Computed values

Co7Si16Bi (Fm-3m)
functional: r²SCAN
V/N: 13.6 Å³ per atom

WP4 (C2/c, no. 15)
functional: r²SCAN
V/N: 16.3 Å³ per atom

Fe3Pb2 (R-3m)
functional: r²SCAN
V/N: 17.9 Å³ per atom

SrIn2As2 (P63/mmc)
functional: r2SCANh
V/N: 28.3 Å³ per atom

Hf15TaC8N8 (P1, no. 1)
functional: r²SCAN
V/N: 12.0 Å³ per atom

Ag2MgSiTe4 (I-42m)
functional: HSE06
V/N: 31.4 Å³ per atom

RaMg7Zn24O32 (P1, no. 1)
functional: r2SCANh
V/N: 12.0 Å³ per atom

ScV2Al20 (Fd-3m, no. 227)
functional: r²SCAN
V/N: 16.0 Å³ per atom
observed: volume 16.56 Å³/atom (diffraction)

Sc5O7 (C2/m, no. 12)
functional: r²SCAN
V/N: 12.3 Å³ per atom

Ti2WPd (Fm-3m)
functional: r²SCAN
V/N: 15.5 Å³ per atom

Ca8TaMo15O32 (C2)
functional: r2SCAN+U
V/N: 12.6 Å³ per atom

Ba12La8ZrTi7Nb8O60 (P3m1)
functional: r²SCAN
V/N: 13.5 Å³ per atom

Ta2ZnGa5 (P-4m2)
functional: r²SCAN
V/N: 15.5 Å³ per atom

Zn2Sn2SbAs3 (C2, no. 5)
functional: r2SCAN+rVV10
V/N: 26.4 Å³ per atom

Sc10Ge3Te3 (P-62m, no. 189)
functional: r2SCAN+rVV10
V/N: 21.1 Å³ per atom

ZnAl10O16 (R3m, no. 160)
functional: r2SCAN+rVV10
V/N: 9.2 Å³ per atom

tsumoite (BiTe)
functional: optB86b-vdW
V/N: 34.7 Å³ per atom
observed: volume 33.89 Å³/atom (diffraction)

CoSn23Ge8Te32 (Cm, no. 8)
functional: r2SCAN+rVV10
V/N: 30.8 Å³ per atom

MgCd2Zn2S5 (I-4m2, no. 119)
functional: r²SCAN
V/N: 22.4 Å³ per atom

bilayer perovskite Sr3Rh2O7
functional: r²SCAN
V/N: 13.1 Å³ per atom

Ba8Sr7Bi8ZnIn8O48 (P1)
functional: B3LYP
V/N: 15.1 Å³ per atom

Al2Te2Se (Cc)
functional: r2SCAN+rVV10
V/N: 29.9 Å³ per atom

Ba8PbNi7F32 (P1, no. 1)
functional: r2SCAN+U
V/N: 15.2 Å³ per atom

SrW4O12 (Im-3m, no. 229)
functional: PBEsol
V/N: 13.3 Å³ per atom